Crystal; Space group; Case; Theory; Remark; Result; observed
LiZnGa2; P2/m; -; GGA-PBEsol; -; calculated band gap 0.0 eV; -
cubic CsPbBr3; Pm-3m; -; GGA-PBE; -; hole mass (harmonic mean over directions) 0.176 m_e; CsPbBr3 (Pnma): hole mass = 0.24 m_e (single crystal, angle-resolved photoelectron spectroscopy)
Sr2VNbO6; P4/mmm; -; PBE+U; -; net moment 0.2 μB per atom; -
HfTiO4; P21/m; (010)-plane biaxial strain: +1.2%; GGA-PBE; -; "energy relative to the unstrained cell 2.263 meV/atom; mean in-plane stress, positive in tension 2.808 GPa"; -
Zr3W2Si3; P63/mcm; -; GGA-PBEsol; -; "lattice constant a 7.668 Å; lattice constant c 5.231 Å; density 9.047 g/cm³; mean distance to the nearest neighbour 2.662 Å"; -
ZrSnSe4; -; free-standing 2D crystal; GGA-PBE; -; work function 5.7 eV; -
Nb4O5S5; P-1; -; GGA-PBE; -; volume 24 Å³ per atom; -
ZnO; P42/mnm; (001)-plane biaxial strain: +2%; PET-MAD-S 1.6 (machine-learned potential); -; volume 13 Å³ per atom; unstrained ZnO (P63mc): volume = 11.80 Å³/atom (diffraction)
AlTaO4; P-4m2; -; GGA-PBEsol; -; calculated smallest direct gap 3.014 eV; -
NbWS2Se2; -; sheet; GGA-PBEsol; -; "lattice constant a 3.295 Å; lattice constant b 5.717 Å; mean distance to the nearest neighbour 2.452 Å; height between the outermost atoms 3.249 Å; shortest distance from W to its first shell of neighbours 2.396 Å; longest distance from W to its first shell of neighbours 2.541 Å"; -
TaSn2S6; P-3m1; on the lattice of TaSn2Se6; PBE+D3(BJ); -; "mean distance to the nearest neighbour 2.582 Å; mean distance from the S site to its 3 nearest neighbours 2.582 Å"; -
Al2Se2ClBr; Pmm2; (001)-plane biaxial strain: -1.2%; GW (G0W0@PBE); -; calculated band gap 2.3 eV; -
KRbAu2O4; Amm2; -3% biaxial strain in the (001) plane; GGA-PBEsol; doubtful; "lattice constant a 5.888 Å; lattice constant b 4.374 Å"; -
Fe2NF; R-3m; -; MACE-MPA-0 (machine-learned potential); -; bulk modulus 134 GPa; -
NbFeSb; F-43m; -; LDA; -; energy of formation -0.4 eV per atom; -
FeB-type YPt; Pnma; -; MACE-MPA-0 (machine-learned potential); -; energy of formation -1.3 eV per atom; formation enthalpy = -208 kJ/mol (powder, direct synthesis calorimetry at 1473 K)
rhombohedral Sb; -; (0001)-plane biaxial strain: -2%; GGA-PBE; doubtful; density of states within about 0.2 eV of the Fermi level 0.127 states/eV per atom; -
ZrSnO4; Cmmm; -; HSE06; -; calculated band gap 3.8 eV; -
rock-salt VO; -; (110)-plane biaxial strain: +3%; GGA-PBEsol; -; "density 5.971 g/cm³; mean distance to the nearest neighbour 2.076 Å; shortest distance from V to its first shell of neighbours 2.076 Å; longest distance from V to its first shell of neighbours 2.158 Å; strain normal to the (110) plane -4.620 %"; unstrained VO (cubic, defect NaCl type, Fm-3m): density = 5.76 g/cm³
Sc2ZnSn; P4/mmm; lattice parameters set to Sc2ZnPb values; r²SCAN; -; "density of states within about 0.2 eV of the Fermi level 0.539 states/eV per atom; mean Fermi velocity 3.467 10⁵ m/s"; -
Na5CoSO2; P4/mmm; -; GGA-PBE; -; net moment 0.2 μB per atom; -
Ti8Si5Ge3; Pm; under uniaxial strain of +2% in the [010] direction; GGA-PBE; -; "lattice constant a 7.460 Å; lattice constant b 3.603 Å; lattice constant c 9.417 Å; density 4.961 g/cm³; mean distance to the nearest neighbour 2.598 Å; shortest distance from Ti to its first shell of neighbours 2.588 Å"; -
Gd3O4Br; Cmcm; -; PBE+U; -; calculated gap between filled and empty bands at the mesh's k-points, which can be wider than the band gap (0 if under 0.1 eV) 3.96 eV; -
BaCaTi2O6; P4/mmm; on the lattice of BaSrTi2O6; GGA-PBE; -; calculated band gap 1.8 eV; -